DFT results

## Sc₆MnRu₅ [Immm], (001) face
r2SCAN meta-GGA results
surface energy γ: 1.9 J m⁻²

## NOF [P212121], start: HSE06
G0W0@HSE06 results
smallest direct quasiparticle gap from G0W0 on top of HSE06: 8.49 eV
minimum direct gap minus fundamental gap (G0W0 on HSE06): 0.27 eV

## Ca₃(BO₃)₂ (calcium orthoborate) [R-3c]
r2SCAN meta-GGA results
cell volume per atom: 11 Å³ per atom
measured: volume = 11.60 Å³/atom (diffraction)

## Th₄C₃ [R-3m]
r²SCAN+D4 results
cell volume per atom: 22 Å³ per atom

## La₂Al₁₇ [R-3m]
r2SCAN meta-GGA results
theoretical VBM–CBM gap: 0.0 eV

## ThFeC [P4₂/mmc]
r2SCAN meta-GGA results
largest site-resolved magnetic moment: 2.10 μB
saturation magnetisation μ_0M_s: 0.00 T
magnitude of the spin polarisation P at the Fermi energy: 0.00 %
E(lowest non-FM order) − E(FM): -171 meV per magnetic atom

## Zr₄Mo₇O₂₈(SO₄) [P1]
r²SCANh results
formation energy per atom: -2.4 eV/atom

## ZnInPSe [R3m]
r²SCAN+rVV10 results
magnetic moment per atom: 0.0 μB per atom

## Bi₂₃GaGe₂O₄₀ [P1]
r²SCANh results
magnetic moment per atom: 0.0 μB per atom

## beta-strontium imide
r2SCAN meta-GGA results
crystal density: 4.10 g/cm³
E_hull (compound itself excluded from the hull): -120 meV/atom
cohesive energy (E_coh): 3.79 eV/atom

## PbMg₁₁Zn₂₄O₃₆ [Fmm2]
evGW0 results
theoretical VBM–CBM gap: 2.8 eV

## SrZrO₃ (SZO) [R3m]
G0W0@r²SCAN results
theoretical Eg (G0W0): 5.62 eV

## Mg₃Pd₄Sb [R-3m], (11-20) face
r²SCAN+rVV10 results
electron work function: 4.3 eV

## W₂MoMn₃B₄ [Amm2]
r2SCAN meta-GGA results
remark: the magnetic order is undecided
magnetic moment per atom: 0.0 μB per atom

## Cu3PS4 [Pmn21]
r²SCAN+rVV10 results
magnetic moment per atom: 0.0 μB per atom

## pyrochlore thulium titanate
r2SCAN meta-GGA results
modulus of elasticity in shear: 115 GPa
Young's modulus: 292 GPa